Computed values

Formula & Space group & Method & Remark & Result & experiment \\
\hline
tetragonal Gd2RhTl8 & P4/mmm, #123 & DFT (r2SCAN) & - & energy of formation -0.24 eV per atom & - \\
orthorhombic F2HLuO & Pnma, #62 & DFT-PBE & - & volume 10.8 Å³ per atom & - \\
orthorhombic CoPd2Rh2Sr & Cmmm, #65 & DFT (r2SCAN) & - & energy of formation -0.13 eV per atom & - \\
BaSb2O4 & Pccn & r2SCAN+rVV10 & - & energy of formation -1.96 eV per atom & - \\
tetragonal NbO3Tl & P4mm, #99 & r2SCANh & - & calculated least direct gap 3.62 eV; density 7.13 g/cm³; energy above competing phases 43 meV/atom & - \\
tetragonal FeH4Sc & P4/mmm, #123 & DFT (r2SCAN) & - & largest atomic moment 2.38 μB; magnetisation 0.00 T; size of the spin polarisation at Fermi level 0.0 %; lead of parallel spins over the best other order -291 meV per magnetic atom & - \\
tetragonal Eu3Hg2 & P4/mbm, #127 & DFT (r2SCAN) & - & largest atomic moment 7.13 μB; magnetisation 1.66 T; size of the spin polarisation at Fermi level 43 %; lead of parallel spins over the best other order 15 meV per magnetic atom & - \\
hexagonal BaLiP & P-6m2, #187 & DFT (r2SCAN) & - & calculated band gap 1.06 eV & - \\
monoclinic Ca2O6SbY & P2_1/c, #14 & diffusion Monte Carlo on cohesion (with LDA's fixed nodes, against r2SCAN) & - & correction by diffusion Monte Carlo to the cohesive energy -0.02 eV per atom & - \\
tetragonal BaNNa & P4/mmm, #123 & DFT (r2SCAN) & the magnetic order is undecided & net moment 0.00 μB per atom & - \\
Fe4BeSi5 & C2/m & DFT (r2SCAN) & - & density 6.12 g/cm³; energy above competing phases 182 meV/atom; cohesive energy 4.67 eV/atom; states at Fermi level 0.07 per eV per atom & - \\
tetragonal AgCl6Cs2Sb & P4mm, #99 & r2SCAN+rVV10 & - & calculated band gap 0.73 eV & - \\
monoclinic Hg3O12Ti5 & P2, #3 & DFT-PBE & - & net moment 0.00 μB per atom & - \\
monoclinic Cu3LiO6Tc2 & C2/m, #12 & DFT (r2SCAN) & - & volume 11.4 Å³ per atom & - \\
tetragonal BeCu2Se4Si & I-42m, #121 & DFT (r2SCAN) & - & energy of formation -0.48 eV per atom & - \\
NaLa2TaO6 & R3 & DD-r2SCANH with spin-orbit coupling & - & calculated band gap 6.82 eV & - \\
monoclinic CoLiO4P & Cc, #9 & r2SCAN+U & - & largest atomic moment 2.54 μB; magnetisation 0.00 T; lead of parallel spins over the best other order -1 meV per magnetic atom & CoLiO4P (olivine, Pnma): ordered moment 3.35 μB (for Co); CoLiO4P (olivine, orthorhombic, Pnma): saturation moment per atom 0.5143 μB (along b, pulsed-field magnetization) \\
monoclinic P2Ru2SSe & P2_1, #4 & hybrid DFT (HSE06) & - & calculated least direct gap 2.26 eV & - \\
N2S3ClF & P21 & r2SCAN+D4 & - & energy of formation -0.08 eV per atom & - \\
triclinic AgCoF6 & P-1, #2 & r2SCAN+U & - & energy of formation -1.64 eV per atom & - \\
tetragonal FMoO2 & P4/mmm, #123 & r2SCAN+rVV10 & - & energy of formation -2.27 eV per atom & - \\
monoclinic Cs4S7Ti2 & C2, #5 & hybrid DFT (HSE06) & - & calculated least direct gap 2.31 eV & - \\
tetragonal ClKO4 & I4_1/a, #88 & DFT (r2SCAN) & - & volume 14.9 Å³ per atom & ClKO4 (Pnma): volume 14.80 Å³/atom (120 K, diffraction) \\
calcite-type CCdO3 & - & an optimally tuned hybrid with spin-orbit coupling & - & calculated band gap 6.23 eV & - \\
tetragonal H4IrNa3 & I4/mmm, #139 & hybrid DFT (HSE06) & - & calculated band gap 1.60 eV & - \\
cubic S4TaTl3 & I-43m, #217 & HSE06 with spin-orbit coupling & - & calculated band gap 2.74 eV & band gap 2.6 eV \\
tetragonal CsFeS2 & I-4m2, #119 & DFT-PBE & - & net moment 0.00 μB per atom & - \\
Na2LiBe3As3 & C2 & r2SCAN+rVV10 & - & energy of formation -0.51 eV per atom & - \\
trigonal MnNS2Zr2 & P-3m1, #164 & r2SCAN+rVV10 & - & energy of formation -1.57 eV per atom & - \\
rhombohedral NaSe2Tl & R-3m, #166 & r2SCAN+rVV10 & - & density 6.42 g/cm³; energy above competing phases 25 meV/atom; cohesive energy 2.88 eV/atom & - \\
triclinic CsSb2Se4 & P-1, #2 & hybrid DFT (HSE06) & - & calculated least direct gap 2.08 eV & - \\
triclinic As2Cu4P6Si & P-1, #2 & r2SCANh & - & net moment 0.00 μB per atom & - \\